r2SCAN+rVV10 predicts that a 2D form of 1T-vanadium ditelluride (P-3m1, trigonal) (1 layer) has a net magnetization of 0.45 μ_B/atom.
WC gives a 2D form of Cr2Si2Te5S a net magnetization of 0.60 μ_B/atom.
LDA gives rutile vanadium dioxide a net magnetization of 0.32 μ_B/atom.
Measurements on MnSi (P213) find a saturation moment per atom of 0.2 μB (cubic B20, single crystal, SQUID magnetometry). PBEsol gives B20 manganese monosilicide (P2_13, cubic) a net magnetization of 0.41 μ_B/atom.
PW91 gives TiCoGe (P-62m, hexagonal) a net magnetization of 0.06 μ_B/atom.
In the lab, Co0.75Mn0.25 (alloy, Fm-3m) shows a saturation moment per atom of 0.5 μB (magnetisation). SCAN predicts that MnCo3 (Pm-3m, cubic) (remark: doubtful) has a net magnetization of 1.97 μ_B/atom.
WC gives the (111) Cu3Au-type Pt3Mn surface (9.1 Å film) a net magnetization of 1.10 μ_B/atom.
r²SCAN predicts that a (110)-cut slab of Fe (iron) (about 11 Å thick, with Ir for the outermost Fe) (remark: doubtful) has a net magnetization of 2.12 μ_B/atom.
PBEsol predicts that the (110) MoFePt2 surface (P4/mmm, tetragonal) (7.7 Å film) has a net magnetization of 0.79 μ_B/atom.
PBEsol gives the (110) B2 CoFe surface (Pm-3m, cubic) (5.9 Å film) a net magnetization of 2.22 μ_B/atom.
PBE predicts that the (001) FeNi2 surface (I4/mmm, tetragonal) (5.3 Å film) has a net magnetization of 1.38 μ_B/atom.
PBE gives the (111) L12 PtNi3 surface (Pm-3m, cubic) (4.2 Å film) (remark: doubtful) a net magnetization of 0.65 μ_B/atom.
PBEsol gives the (001) face of CeTe (cerium monotelluride) (Fm-3m, cubic) (12.5 Å film) a net magnetization of 0.52 μ_B/atom.
PBEsol predicts that MnFeCo5Ni (P4/mmm, tetragonal) has a net magnetization of 1.31 μ_B/atom.
LDA predicts that the (0001) surface of hcp Co (P63/mmc) (6.0 Å film) has a net magnetization of 1.62 μ_B/atom.
PBE gives the (001) KFeSe2 surface (C2/c, monoclinic) (10.4 Å film) (remark: not the ground state) a net magnetization of 0.66 μ_B/atom.
r²SCAN predicts that a (010)-cut slab of PdNiGeSi (about 12 Å thick (on the ordered crystal's own axes), with V for the outermost Ge) has a net magnetization of 0.41 μ_B/atom.
PBEsol predicts that the (010) CoAuInBi surface (Pmn2_1, orthorhombic) (21.3 Å film) has a net magnetization of 0.03 μ_B/atom.
PBEsol predicts that MnCo (P4/mmm, tetragonal) has a net magnetization of 0.37 μ_B/atom.
PBE+D3(BJ) predicts that a 2D form of MnCo2O6 (C2/m, monoclinic) (1 layer) has a net magnetization of 0.53 μ_B/atom.
rev-vdW-DF2 gives a 2D form of CdMnCl4 (C2/m, monoclinic) (1 layer) a net magnetization of 0.83 μ_B/atom.
PBEsol predicts that the (110) Co3Pd2 surface (I4/mmm, tetragonal) (5.5 Å film) has a net magnetization of 1.27 μ_B/atom.
PBE gives a (001)-cut slab of TaAl12 (about 8 Å thick, with Ti for the outermost Al) a net magnetization of 0.28 μ_B/atom.
PBEsol gives Co4AlSiO8 (F-43m, cubic) a net magnetization of 0.93 μ_B/atom.
LDA predicts that Fe2Ni (P-3m1, trigonal) (remark: doubtful) has a net magnetization of 1.66 μ_B/atom.
When Ni (Fm-3m) is measured, the saturation moment per atom is 0.6 μB (bulk). PBEsol predicts that Ni (nickel) has a net magnetization of 0.61 μ_B/atom.
PBE+U gives a (100) film of MnCoF4 (about 10 Å thick ({110} on the underlying tetragonal axes), with Br for the outermost F) a net magnetization of 1.33 μ_B/atom.
revPBE gives Fe6As2P (P-6, hexagonal) a net magnetization of 1.03 μ_B/atom.
LDA gives the (110) CoCuAl surface (F-43m, cubic) (7.7 Å film) a net magnetization of 0.45 μ_B/atom.
PBEsol gives Fe2CoPd (P4/mmm) a net magnetization of 1.89 μ_B/atom.
r²SCAN gives the (010) surface of Li2CoTiO4 (C2/m) (7.4 Å film) a net magnetization of 0.38 μ_B/atom.
WC gives a (001)-cut slab of CrO2 (chromium dioxide) (about 7 Å thick, with S for the outermost O) a net magnetization of 0.67 μ_B/atom.